We ran DFT (PBE) on Pt1 Rb2 S2 in Immm, no. 71 (uniaxial ε_[100] = -3.6%, ε<sub>⊥</sub> = 0) and found that its lowest optical phonon frequency at Γ (imaginary shown as negative) is 57.34 cm-1, its average high-frequency dielectric constant is 5.269 and its isotropically averaged refractive index n(λ → ∞) is 2.295. We ran SevenNet-0 (machine-learned potential) on Sr2ZrRuO6 in P4/mmm and found that its formation enthalpy is -2.5 eV per atom. We ran LAK on Au1 Cu1 O2 in R-3m, no. 166 (keeping the LaCuO<sub>2</sub> lattice) and found that its calculated electronic band gap is 0.0 eV. When Co1 Fe3 Ni2 in C2/m, no. 12 (under biaxial strain of +3% in the (001) plane) is calculated with SevenNet-0 (machine-learned potential), the V/N is 12 Å^3/atom. We ran AM05 on rock-salt vanadium monohydride and found that its density of states within about 0.2 eV of the Fermi energy is 0.765 states/eV per atom and its average v<sub>F</sub> is 3.120 10⁵ m/s. When a sheet of WMoSe4 (+3% biaxial strain in its plane) is calculated with Stillinger-Weber (force field), the strain-induced change in total energy is 24.08 meV per atom and the average in-plane stress (tensile positive) is 3.842 N/m. We ran HSE06@PBE on As2 Mg1 O8 Si1 in Amm2, no. 38 (+2% axial strain in the [010] direction) and found that its calculated minimum direct band gap is 4.139 eV. We ran MACE-MPA-0 (machine-learned potential) on wurtzite zinc selenide in P6<sub>3</sub>mc, no. 186 and found that its V/N is 24 Å^3/atom. As measured, it has a volume of 22.39 Å³/atom (diffraction).